Simulation summary

| Compound | Space group | Case | Method | Remark | Average volume per atom [Å³/atom] | lab value |
|---|---|---|---|---|---|---|
| Eu$_2$O$_2$Se | P$\bar{3}$m1 | +3% uniaxial strain along [11-20] | GGA-PBEsol | - | 18 | - |
| chalcopyrite ZnSnP2 | I-42d | +2% biaxial strain in the (001) plane | r²SCAN | - | 23 | - |
| C$_{18}$H$_{24}$N$_2$O$_4$ | P$\bar{1}$ | at 2 GPa | rVV10 | - | 8 | C18H24N2O4 (P-1) at ambient pressure: volume = 9.02 Å³/atom (93 K, diffraction) |
| Au2Pb | Fm-3m | - | GGA-PBEsol | - | 24 | Au2Pb (Fd-3m): volume = 20.75 Å³/atom (diffraction) |
| H$_2$Mg$_2$O$_3$ | P$\bar{3}$m1 | - | BEEF-vdW | - | 9 | - |
| YCu$_2$Sn$_2$ | P4/nmm | -1% biaxial strain in the (001) plane | r²SCAN | - | 20 | - |
| HfFeNiSi2 | Cccm | - | r²SCAN | - | 13 | - |
| MoWC2 | P-6m2 | - | HSE | - | 10 | - |
| Hf4SnC3 | P63/mmc | - | PET-OMAD-S (machine-learned potential) | - | 15 | - |
| HfZr$_2$Ga$_4$ | Immm | - | HSE | - | 19 | - |
| C$_{12}$H$_{14}$Ru | P2$_1$2$_1$2$_1$ | at 3 GPa | PET-OMAD-S+D3(BJ) (machine-learned potential) | - | 7 | C12H14Ru (P212121) at ambient pressure: volume = 8.68 Å³/atom (100 K, diffraction) |
| CaBi2HfO6 | R3 | - | r²SCAN | - | 15 | - |
| FrCs2Ag3Sb2 | R-3m | - | PET-MAD-S 1.6 (machine-learned potential) | - | 38 | - |
| InBi$_4$Se$_7$ | P$\bar{3}$m1 | +2% biaxial strain in the (0001) plane | r2SCAN+D3(BJ) | - | 29 | - |
| Pd6NiBi | P4/mmm | - | HSE03 | doubtful | 16 | - |
| MAX-phase Ti$_2$GaN | - | +2.25% uniaxial strain along [0001] | GGA-PBEsol | - | 13 | - |
| InBiS$_2$ | R$\bar{3}$m | +1.6% biaxial strain in the (0001) plane | GGA-PBEsol | - | 26 | - |
| CdZn$_4$Se$_3$Te$_2$ | Cm | +0.8% biaxial strain in the (001) plane | r²SCAN | - | 26 | - |
| skippenite (Bi$_2$Se$_2$Te) | - | +4.5% biaxial strain in the (11-20) plane | HSE06+D3 | - | 33 | unstrained Bi2Se2Te (R-3m): volume = 29.43 Å³/atom (diffraction) |
| Ge3Sn4C3 | R3m | at 2.5 GPa | GGA-PBEsol | - | 18 | - |
| Zr$_2$AuNiCu$_2$In$_2$ | P$\bar{4}$m2 | - | r2SCAN+rVV10 | - | 17 | - |
| EuSrTi$_2$O$_6$ | I$\bar{4}$2m | at 4 GPa | GGA-PBEsol | - | 11 | - |
| Ti$_{15}$Cd$_6$Bi$_2$As | Fmmm | - | PET-MAD-S 1.6 (machine-learned potential) | - | 18 | - |
| NaBSe$_2$ | I$\bar{4}$2d | - | r²SCAN | - | 20 | - |